{"formula": "MgZnO2", "sg": "P3m1", "case": "+3% biaxial strain in the (0001) plane", "xc": "GW (G0W0@PBE)", "calculated band-gap energy [eV]": 3.35, "measured": "MgZnO2 (alloy, P63mc): band gap = 4.5 eV (film)"}